Simulation summary

CGeSi2 [#160], +1.5% uniaxial strain along [0001]
functional: GGA-PBE
length of lattice vector a: 3.405 angstrom
cell parameter along the c axis: 18.26 angstrom
crystallographic density D_x: 3.827 g cm⁻³
mean nearest-neighbour (NN) spacing: 2.047 angstrom
shortest bond length from Ge to its first coordination sphere: 2.303 angstrom
distance from germanium to the furthest atom in its first coordination sphere: 2.419 angstrom

bismuth [#229]
functional: GGA-PBEsol
DOS within ~0.2 eV of E_F: 0.643 states/eV per atom
average electron speed at the Fermi level: 13.74 10⁵ m/s

NbO8ScSi2 [#119]
functional: DFT-LDA
remark: doubtful: it includes the strain energy of another functional's geometry
enthalpy of formation: -3.25 eV/atom

Sb2Se3 [Pnma], +1.5% biaxial strain in the (100) plane, other dimensions held
functional: PBE+D3(BJ)
mean nearest-neighbour (NN) spacing: 2.687 angstrom
shortest bond length from Sb to its first coordination sphere: 2.633 angstrom
distance from antimony to the furthest atom in its first coordination sphere: 3.169 angstrom

Cr2MnO9Sr3 [#194]
functional: PBE+U
largest local spin magnetic moment μ_spin: 2.950 μB

BrPWZr [#25]
functional: GGA-PBE
atomic volume: 24.8 Å³/atom

Si2N2O [Cmc21], +1% biaxial strain in the (100) plane
functional: GGA-PBEsol
length of lattice vector a: 8.892 angstrom
cell parameter along the b axis: 5.576 angstrom
cell parameter along the c axis: 4.916 angstrom
crystallographic density D_x: 2.730 g cm⁻³
mean nearest-neighbour (NN) spacing: 1.673 angstrom
shortest bond length from O to its first coordination sphere: 1.632 angstrom
experimental value: Si2N2O (Cmc21): a = 8.871, b = 5.491, c = 4.85 Å (diffraction, on the paper's own axes); unstrained Si2N2O (Cmc21): density = 2.8 g/cm³ (theoretical (fully dense) density)

SiGe [P63mc], -3% biaxial strain in the (0001) plane
functional: GGA-PBEsol
atomic volume: 20.4 Å³/atom

cubic zirconium mononitride, +1% biaxial strain in the (001) plane
functional: GGA-PBE
atomic volume: 12.3 Å³/atom
experimental value: unstrained ZrN (Fm-3m): volume = 11.99 Å³/atom (diffraction)

Ge7Si [#156], -0.75% uniaxial strain along [11-20]
functional: GFN1-xTB (tight binding)
min. optical phonon freq. at Γ (imag. as negative): 41.62 1/cm

LaLuO3 [P3m1]
functional: DFT-LDA
calculated minimum vertical band gap: 4.280 eV
experimental value: LaLuO3 (Pnma): optical gap = 5.6 eV (at an unstated temperature, on a single crystal)

EuZn2Ge2 [P4/nmm], +1.5% biaxial strain in the (110) plane
functional: PET-OMat-S (machine-learned potential)
atomic volume: 20.5 Å³/atom

B1 niobium(IV) carbide
functional: MACE-MPA-0 (machine-learned potential)
modulus of rigidity (Hill average): 176.4 GPa
aggregate Young's modulus Y (VRH): 450.1 GPa
stiffness matrix element C11: 663.5 GPa
stiffness matrix element C12: 170.2 GPa
stiffness matrix element C44: 140.6 GPa
Hill-averaged Poisson ratio: 0.276
experimental value: shear modulus = 188 GPa (B1, 300 K), Young's modulus = 580 GPa, C11 = 620 GPa (rock salt, single crystal), C12 = 200 GPa (rock salt, single crystal), C44 = 150 GPa (rock salt, single crystal), Poisson's ratio = 0.22 (experiment of Brown et al. 1966)

Fe3O6Te [#148]
functional: PBE+U
length of lattice vector a: 8.772 angstrom
cell parameter along the c axis: 10.87 angstrom

AlGaLi2O4 [#12], +2% biaxial strain in the (001) plane
functional: GGA-PBE
length of lattice vector a: 9.979 angstrom
cell parameter along the b axis: 2.937 angstrom
cell parameter along the c axis: 4.966 angstrom
crystallographic density D_x: 4.061 g cm⁻³
mean nearest-neighbour (NN) spacing: 1.982 angstrom
shortest bond length from O to its first coordination sphere: 1.925 angstrom

Sn5GeSi4 [Imm2], -3% biaxial strain in the (001) plane
functional: DFT-LDA
atomic volume: 25.6 Å³/atom